First-principles data

[DFT (r2SCAN)] Mg2Rh3In (Cmmm), neutral In vacancy, 54-atom cell, from the pure elements: formation energy E_f = 4.1 eV
[PET-OMAD-S (machine-learned potential)] tetragonal Si2V2W (P4/mbm): mean atomic volume = 13 Å³ per atom
[BLYP] orthorhombic barium indate, Ga-for-In substitution (Ga(In)) (6-fold site), 1 in 8 (remark: doubtful: it includes the strain energy of another functional's geometry): substitution energy = -0.1 eV
[PET-OMAD-S (machine-learned potential)] orthorhombic Ba2P (Cmce), Cs-for-Ba substitution (Cs(Ba)), 1 in 16: substitution energy = 0.9 eV
[hybrid DFT (HSE06)] tetragonal Ca2P3Pd2Pt2 (I-4m2): density of states N(E) averaged over approximately EF ± 0.4 eV = 0.267 states/eV per atom
[r2SCAN+SOC] orthorhombic BiPd8Sb3Sr4 (Fmm2) (remark: doubtful: it includes the strain energy of another functional's geometry): E_f = -0.8 eV atom⁻¹
[PBEsol+D3(BJ)] BaCaAg2As2 (P-3m1): incompressibility = 64 GPa
[DFT (r2SCAN)] cubic Cu5Sn (F-43m), Cd-for-Sn substitution (Cd(Sn)), 1 in 4: substitution energy = 0.0 eV
[HSE03] trigonal ordered TiMoS2.5Te1.5 (P3m1): density of states N(E) averaged over approximately EF ± 0.4 eV = 0.258 states/eV per atom
[RS-DDH] TiO2-II (Pbcn), Re substituting for Ti, 1 in 8: calculated largest energy gap near the Fermi level = 1.992 eV, calculated E_LUMO − E_HOMO = 1.992 eV, total magnetization of the cell = 3 μB, maximum local spin moment = 2.394 μB [measured: TiO2 (Pbcn): band gap 3.18 eV (powder, nanostructure, valence-loss EELS and UV-VIS diffuse reflectance)]
[r2SCAN+D3(BJ)-ATM] cubic O7Si2V2 (Fd-3m), N-for-O substitution (N(O)) (next to 2 Si), 1 in 28: calculated largest energy gap near the Fermi level = 0.766 eV, calculated E_LUMO − E_HOMO = 0.766 eV
[r2SCAN+SOC] tetragonal Ga5LaPd (P4/mmm), Sr-for-La substitution (Sr(La)), 1 in 4: density of states N(E) averaged over approximately EF ± 0.4 eV = 0.378 states/eV per atom
[HISS] hexagonal chromium monogermanide(10-10) slab (P6/mmm), 14.3 Å film (remark: doubtful: it includes the strain energy of another functional's geometry): surface energy σ = 1.8 J m⁻²
[DFT (r2SCAN)] tetragonal Bi2IO4Yb (P4/mmm): mean atomic volume = 18 Å³ per atom [measured: volume 17.92 Å³/atom (diffraction)]
[DFT-LDA] monoclinic AgCl7Rb2(1 0 0) slab (C2/m), 10.0 Å film: ionization energy = 6.0 eV
[HISS] hexagonal Cu3Zr(0001) slab (P63/mmc), 10.4 Å film: density of states N(E) averaged over approximately EF ± 0.2 eV = 0.605 states/eV per atom
[DFT-LDA] Cu3AsS4 (Pmn21), Sb substituting for S (site 2 of 3), 1 in 16 (remark: doubtful: it includes the strain energy of another functional's geometry): substitution energy = 1.8 eV
[DFT-LDA] Ga2SbBi (P-4m2), neutral Bi vacancy, 32-atom cell (remark: doubtful): total magnetization of the cell = 0.001 μB, maximum local spin moment = 0.000 μB
[SCAN] hexagonal vanadium disulfide (P63mc), Bi-for-vanadium substitution (Bi(V)), 1 in 8: density of states N(E) averaged over approximately EF ± 0.4 eV = 0.463 states/eV per atom, DOS spin polarization near EF = 73.94 %, total magnetization of the cell = 7.491 μB, maximum local spin moment = 1.295 μB
[mBEEF] wulfenite (PbMoO4) (I41/a): mean atomic volume = 15 Å³ per atom [measured: volume 14.90 Å³/atom (diffraction)]
[PBEsol+DMFT] trigonal BaO8TiV2 (P-3m1), Br-for-O substitution (Br(O)) (1-fold site), 1 in 24: maximum long-time d-shell magnetic moment in the paramagnetic phase = 0.830 μB, largest instantaneous d-electron local moment = 1.614 μB
[hybrid DFT (HSE06)] trigonal ordered Cd0.75Hg0.25Se0.25Te0.75 (P3m1), P-for-Te substitution (P(Te)) (next to 4 Cd), 1 in 12: calculated largest energy gap near the Fermi level = 0.725 eV, calculated E_LUMO − E_HOMO = 0.000 eV
[hybrid DFT (HSE06)] orthorhombic Ag2InSr5 (Fmmm), La-for-Sr substitution (La(Sr)) (9-fold site), 1 in 20: density of states N(E) averaged over approximately EF ± 0.4 eV = 0.673 states/eV per atom
[DFT (r2SCAN)] tetragonal Ba7Bi3O2 (I4/mmm): density of states N(E) averaged over approximately EF ± 0.4 eV = 0.458 states/eV per atom
[DFT (r2SCAN)] Sr3GeO5 (P-43m), neutral Ge vacancy, 36-atom cell: total magnetization of the cell = 4 μB, maximum local spin moment = 0.694 μB
[DFT (PBEsol)] monoclinic ordered Mg0.4Cd0.6S0.2Te0.8 (Cm), Be-for-Mg substitution (Be(Mg)), 1 in 6: calculated largest energy gap near the Fermi level = 0.898 eV, calculated E_LUMO − E_HOMO = 0.898 eV
[DFT (PBEsol)] hexagonal BFe6Ge2 (P-62m): unit cell dimension a = 6.225 Å, lattice parameter c = 2.942 Å
[BEEF-vdW] tetragonal Bi3InTe4 (I4/mmm), neutral Te monovacancy (V(Te)) (next to 4 Bi and 2 In), 40-atom cell, from the pure elements (remark: doubtful: it includes the strain energy of another functional's geometry): formation energy E_f = 0.2 eV
[HSEsol] tetragonal BaBiHMg(1 0 0) slab (P4/nmm), 9.4 Å film: calculated minimum direct band gap = 1.645 eV
[DFT (r2SCAN)] ZnBiInS4 (Imma), neutral Zn vacancy, 28-atom cell, from the pure elements: formation energy E_f = 2.9 eV
[DFT (PBEsol)] orthorhombic AgCu5Sn2 (Pmm2), Sb-for-Sn substitution (Sb(Sn)) (site 2 of 2), 12.5% Sb: density of states N(E) averaged over approximately EF ± 0.4 eV = 0.247 states/eV per atom
[DFT (r2SCAN)] hexagonal Ga3Ir2NiTi3 (P-62m): incompressibility = 189 GPa